Formula	Symmetry	Theory	Remark	Result	measured
Cu2Mn3Cr(PO4)6	P1, triclinic	r2SCAN+U	-	per-atom electron population of the occupied Cu(3d) states 9.1; centre of gravity of the occupied Cu 3d states with respect to the top of the valence band -4.42 eV; per-atom electron population of the occupied Mn(3d) states 4.8; centre of gravity of the occupied Mn 3d states with respect to the top of the valence band -4.72 eV; per-atom electron population of the occupied Cr(3d) states 4.0; centre of gravity of the occupied Cr 3d states with respect to the top of the valence band -2.39 eV	-
AlCr2Te4	Fd-3m	r2SCAN+rVV10	-	volume 26.9 Å3/atom	-
Mn4As3	C2/m, monoclinic	r²SCAN	-	product of resistivity and electron mean free path along the least favourable axis 59.2 ×10⁻¹⁶ Ω m²; degree of spin polarization of the current 50 %	-
Ag4MnTe4	I-42m	r2SCAN+rVV10	-	D(EF) 0.53 per eV per atom	-
Li2SnBr4	C2/m	r2SCAN+rVV10	-	per-atom electron population of the occupied Sn(5s) states 2.0; centre of gravity of the occupied Sn 5s states with respect to the top of the valence band -4.95 eV; per-atom electron population of the occupied Sn(5p) states 1.4; per-atom electron population of the occupied Br(4p) states 5.5; centre of gravity of the occupied Br 4p states with respect to the top of the valence band -2.36 eV	-
RbGeCl3	P21/m	r2SCAN+rVV10	-	volume 29.6 Å3/atom	volume = 30.86 Å³/atom (diffraction)
Ag2CoScF7	Imma, orthorhombic	HSE06	-	calculated bandgap 3.09 eV	-
FeP2O7	P-1, triclinic	r2SCAN+U	-	me* at 22° from [111] 39 m0	-
Sc5GeTe4	I4/m, tetragonal	r²SCAN	-	per-atom electron population of the occupied Sc(3d) states 1.9; mean energy of the filled scandium 3d states measured from the Fermi level -2.71 eV; per-atom electron population of the occupied Ge(4s) states 1.4; mean energy of the filled germanium 4s states measured from the Fermi level -8.89 eV; per-atom electron population of the occupied Ge(4p) states 3.5; mean energy of the filled germanium 4p states measured from the Fermi level -2.37 eV	-
InF	Aem2	r2SCAN+rVV10	-	electric field gradient Vzz at In -11.6 ×10²¹ V/m²; asymmetry parameter of the electric field gradient at In 0.31; size of the In NMR quadrupolar coupling CQ 217 MHz; highest NQR transition frequency for In 35.8 MHz; electric field gradient Vzz at F 3.19 ×10²¹ V/m²; asymmetry parameter of the electric field gradient at F 0.08	-
Zr6C3O2N	C2/m, monoclinic	r²SCAN	-	D(EF) 0.26 per eV per atom	-
CoRh4Al5	P4/mmm, tetragonal	r²SCAN	-	distance between the nearest cobalt and aluminum atoms 2.49 Å; distance between the nearest rhodium and aluminum atoms 2.56 Å	-
Li3Pm2YTe6	C2/m, monoclinic	r2SCAN+rVV10 shifted to the HSE06 gap	4f levels left out	calculated optical absorption onset relative to Eg 1.26 eV; direct absorption onset at α = 10 μm⁻¹ 2.74 eV; direct optical absorption coefficient α at λ = 589 nm 0.00 per μm; maximum theoretical PV efficiency for a 0.5-micrometer-thick absorber (direct absorption only) 5.0 %	-
C6H8N2O6	C2/c, monoclinic	r2SCAN+rVV10	-	calculated bandgap 3.38 eV	-
CrPaSe4	C2/c, monoclinic	r²SCAN	-	E_f -1.18 eV/atom	-
Pt7In3	C2/m, monoclinic	r²SCAN	-	elastic stiffness C46 -11.6 GPa	-
Mg2Cr3O8	P63mc, hexagonal	HSE06	-	calculated Eg (direct) 2.15 eV	-
YMn2Si2C	P4/mmm, tetragonal	r²SCAN	-	ε1 at 633 nm 0.60; imaginary part of the relative permittivity at 633 nm 18	-
Rb2CdPH	P21/m, monoclinic	r2SCAN + SOC	-	valence-band spin splitting 0.00 meV; valence-band spin-splitting coefficient α 0.00 eV Å; spin-splitting energy ΔE (CB) 0.00 meV; k-linear conduction-band spin-splitting coefficient 0.00 eV Å	-
Pt3V2Se8	Pbam, orthorhombic	r²SCAN	-	electric field gradient Vzz at V -3.75 ×10²¹ V/m²; asymmetry parameter of the electric field gradient at V 0.96; size of the V NMR quadrupolar coupling CQ 4.71 MHz; highest NQR transition frequency for V 0.910 MHz	-
LaNi4Ge2	I4/mcm, tetragonal	r²SCAN	-	per-atom electron population of the occupied La(5d) states 2.4; mean energy of the filled lanthanum 5d states measured from the Fermi level -2.93 eV; per-atom electron population of the occupied La(4f) states 0.3; mean energy of the filled lanthanum 4f states measured from the Fermi level -1.90 eV; per-atom electron population of the occupied Ni(3d) states 8.9; mean energy of the filled nickel 3d states measured from the Fermi level -1.93 eV	-
Pt2CuZn4	P21/c, monoclinic	r²SCAN	-	volume 15.3 Å3/atom	-
Ca3Cu2Ge2P4	P-3m1, trigonal	r2SCAN+rVV10	metallic, and in good metals electrons carry most of the heat	Pugh's ductility index (B/G) 2.78; compressional wave velocity 4.69 km s⁻¹; speed of sound (transverse waves) 2.31 km s⁻¹; average acoustic velocity 2.60 km s⁻¹; Debye characteristic temperature 283 K; minimum lattice thermal conductivity κ_min 0.70 W/(m·K)	-
SnV3S6	P63/mcm, hexagonal	r²SCAN	-	modulus of rigidity (G) 39.9 GPa; E 95.9 GPa; transverse contraction ratio 0.20; density 3.90 g/cm^3; bulk modulus 52.5 GPa; universal elastic anisotropy (AU) 0.48	-
Mg2CdOsO6	R3, rhombohedral	r²SCAN	-	volume 11.3 Å3/atom	-
Cs2BeF4	Pnma	r2SCAN + SOC	-	valence-band spin splitting 0.00 meV; valence-band spin-splitting coefficient α 0.00 eV Å; spin-splitting energy ΔE (CB) 0.00 meV; k-linear conduction-band spin-splitting coefficient 0.00 eV Å	-
Y5Rh2Ge	I4/mcm	r²SCAN	-	yttrium 4d density of states at the Fermi energy per eV per yttrium atom 0.97; rhodium 4d density of states at the Fermi energy per eV per rhodium atom 0.39; germanium 4s density of states at the Fermi energy per eV per germanium atom 0.010; germanium 4p density of states at the Fermi energy per eV per germanium atom 0.35	-
Ag6ZnAl5	C2/m	r²SCAN	-	average Bader volume of Ag 19.2 Å^3; average Bader volume of Zn 15.1 Å^3; average Bader volume of Al 13.0 Å^3	-
Ca2AgN	R3m	r²SCAN	-	absorption cross section per unit volume of a small sphere in water from 400 to 700 nm 28 μm²/μm³; absorption cross section per unit volume of a small sphere in water from 700 to 1350 nm 6.4 μm²/μm³	-
Li3Ni3IO8	R-3m, rhombohedral	HSE06	-	calculated bandgap 2.72 eV	-
Nd3Ag4Sn4	Immm, orthorhombic	r²SCAN	-	E_f -0.61 eV/atom	-
Ba2AlSi	Amm2, orthorhombic	r²SCAN	-	plasma frequency ωp 1.66 eV; Fermi-surface rms average of vF 3.31 ×10⁵ m/s; product of electrical resistivity ρ and carrier mean free path λ 64.2 ×10⁻¹⁶ Ω m²; smallest principal plasma frequency 0.70 eV; maximum plasma energy ħω_p 2.15 eV; ρ × λ (best axis) 43.0 ×10⁻¹⁶ Ω m²	-